Calculated properties

Within r2SCAN, K2Nb2MoO9 [P1] is found to have an atomic volume of 13.1 Å³ per atom.
Within PBE, orthorhombic Ir3CeSi2 [Imma] is found to have an atomic volume of 16.6 Å³ per atom. In the lab, it shows a volume of 16.33 Å³/atom (diffraction).